DFT results

Ru<sub>4</sub>AlSi<sub>3</sub> (space group #229)
functional: PBEsol
atomic volume: 12.4 Å³/atom

ZnAl<sub>2</sub>GeAs<sub>4</sub> (space group #121)
functional: HSE06
calculated band gap E<sub>g</sub>: 1.61 eV

CsPd<sub>3</sub>GeSi (space group #187)
functional: r2SCAN
atomic volume: 20.5 Å³/atom

Sc6Ta3C8Br (space group P-31m)
functional: r2SCAN
ρ: 7.19 g/cm^3
signed distance to the hull of all other phases (positive above): 146 meV atom⁻¹
atomisation energy per atom: 6.89 eV per atom
DOS at the Fermi level: 0.12 per eV per atom

AsTeS<sub>2</sub> (space group #1)
functional: r²SCAN+rVV10
compression modulus: 8 GPa

PbFCl-type DyOCl
functional: G0W0 with the Bethe-Salpeter equation (from r²SCAN)
remark: 4f levels left out
calculated E<sub>g</sub>^opt (G0W0+BSE): 6.90 eV
lowest direct excitonic transition energy from G₀W₀ and the Bethe–Salpeter equation: 6.94 eV
calculated binding energy of the exciton associated with the optical gap: 0.33 eV
experiment: optical gap = 5.72 eV (tetragonal PbFCl-type, powder, diffuse reflectance spectroscopy)

In<sub>3</sub>W<sub>4</sub>Se<sub>11</sub> (space group #143), (0001) surface plane
functional: r²SCAN+rVV10
surface energy: 0.20 J/m²

LiCu4O5 (space group I4/m)
functional: PBEsol
atomic volume: 8.8 Å³/atom

Zn<sub>9</sub>C<sub>8</sub>H<sub>12</sub>Cl<sub>18</sub> (space group #5), (203) surface plane
functional: r2SCAN
surface energy: 0.23 J/m²

CsAlTaSi<sub>2</sub>N<sub>5</sub> (space group #8)
functional: r2SCAN
maximum magnetic moment on an individual atom: 0.14 μB
saturation magnetisation μ_0M_s: 0.00 T
magnitude of the spin polarization at the Fermi level: 0.00 %
lowest energy among non-FM spin configurations, referenced to FM: -26 meV per magnetic atom

Ag<sub>10</sub>Ru(PO<sub>4</sub>)<sub>4</sub>F (space group #5)
functional: r2SCAN
ρ: 5.98 g/cm^3
signed distance to the hull of all other phases (positive above): 73 meV atom⁻¹
atomisation energy per atom: 4.24 eV per atom

Ba<sub>2</sub>HfGeO<sub>6</sub> (space group #225), K substituting for Ba (K<sub>Ba</sub>)
functional: r²SCAN, against HSE06's band edges
dopant acceptor ionisation energy from the valence-band edge: 0.53 eV
min(E<sub>T</sub> − E<sub>V</sub>, E<sub>C</sub> − E<sub>T</sub>) for the deepest defect level: 0.53 eV

La<sub>24</sub>V<sub>7</sub>BO<sub>48</sub> (space group #6)
functional: r²SCAN+U
calculated band gap E<sub>g</sub>: 1.41 eV

BaSr2Mg2Cu2As2P2 (space group P-3), (01-12) surface
functional: r2SCAN
surface energy: 0.76 J/m²

BaSrSn (space group Pnma)
functional: r²SCAN+rVV10
modulus of rigidity: 17 GPa
elastic modulus: 41 GPa

CsRbAl2Te4 (space group C2/c)
functional: r²SCAN+rVV10
atomic volume: 38.2 Å³/atom

RbPb<sub>26</sub>Se<sub>26</sub>F (space group #160)
functional: HSEsol
E<sub>form</sub>: -0.66 eV per atom

Sr<sub>2</sub>Si<sub>3</sub>O<sub>8</sub> (space group #2)
functional: HSE06
atomic volume: 18.9 Å³/atom

LiMgZnInO<sub>4</sub> (space group #119)
functional: r²SCAN+U, scaled to measurement
photoluminescence (PL) emission energy of divalent manganese from r2SCAN with a Hubbard U correction: 1.82 eV

Ba<sub>4</sub>Mo<sub>3</sub>O<sub>12</sub>(AsO<sub>4</sub>) (space group #5), (011) surface plane, on: anion
functional: r2SCAN
energy of adsorption E<sub>ad</sub> of H bound to an anion: -2.91 eV

Mg15ZnS16 (space group Im-3m)
functional: r2SCAN
E<sub>form</sub>: -1.61 eV per atom

Y2Mn3Te3O18 (space group R32)
functional: r²SCAN+rVV10
remark: the magnetic order is undecided
magnetic moment per atom: 0.12 μB/atom

RaGe3 (space group R-3m)
functional: r²SCAN+rVV10
remark: with most of the surface rearranged
area-weighted mean surface energy from the Wulff construction: 0.57 J/m²
fraction of the Wulff shape covered by the predominant {hkl} family: 51 %
flatness of the equilibrium crystal habit: 1
crystal elongation from the Wulff construction: 1.36
sphericity of the Wulff shape: 0.90
formation energy at a particle size of 5 nm: -0.193 eV per atom

In<sub>2</sub>S<sub>3</sub> (space group #206)
functional: HSE06
calculated lowest direct bandgap: 1.75 eV
experiment: In2S3 (β, I41/amd): smallest direct gap = 2.03 eV (300 K, optical)